According to DFT-r2SCAN, molybdenum diphosphide (MoP2) (space group No. 36) (under uniaxial strain of -1% in the [100] direction) has a calculated band gap of 0.00 eV. Experiment gives unstrained MoP2 (orthorhombic Cmc21) a band gap of 0 eV (metallic, no gap). At the DFT (LDA) level, CaLaAgCu (space group No. 216) shows a formation energy of -0.18 eV per atom. At the PET-OMAD-S (machine-learned potential) level, Zn2ScPd3 (space group No. 123) shows a bulk modulus of 135 GPa. According to DFT-HSE06, ScZn2 (space group No. 65) (remark: doubtful: it includes the strain energy of another functional's geometry) has an energy relative to the P6/mmm structure of 1.36 meV/atom. At the DFT-r2SCAN level, Ca4H6BrCl (space group No. 12) (under biaxial strain of -0.75% in the (010) plane) shows a longest distance from Ca to its first shell of neighbours of 2.611 Å and a strain normal to the (010) plane of 0.454 %. According to Tersoff (force field), silica (SiO2) (space group No. 5) (under biaxial strain of -0.8% in the (010) plane) (remark: without LO-TO splitting) has a highest zone-center phonon frequency of 1248 cm⁻¹. As measured, unstrained SiO2 (P42/mnm) has a highest zone-centre phonon of 966.2 cm⁻¹ (Raman). According to DFT-HSE06, ordered PbS0.6Se0.4 (space group No. 166) (remark: doubtful) has a mean electron effective mass of 0.16 electron masses. At the PBEsol+D3(BJ) level, ordered Mg0.25Zn0.25Cd0.5Te0.5Se0.5 (space group No. 8) (remark: doubtful: it includes the strain energy of another functional's geometry) shows a formation energy of -0.49 eV per atom. At the MACE-MPA-0+D3(BJ) (machine-learned potential) level, Rb2SICl3Br2 (space group No. 42) (remark: without LO-TO splitting) shows a highest zone-center phonon frequency of 291 cm⁻¹. According to HISS, Mg5Zr3 (space group No. 139) has a density of states within about 0.2 eV of the Fermi level of 0.745 states/eV per atom. At the DFT-PBEsol level, Ag7Sn (space group No. 225) (under biaxial strain of +1.5% in the (111) plane) shows a density of states within about 0.2 eV of the Fermi level of 0.260 states/eV per atom, an energy relative to the unstrained cell of 4.577 meV/atom and a mean in-plane stress, positive in tension of 2.701 GPa. At the DFT-HSE06 level, OsAgO4 (space group I-4) shows a largest spin moment on one atom of 0.540 μB.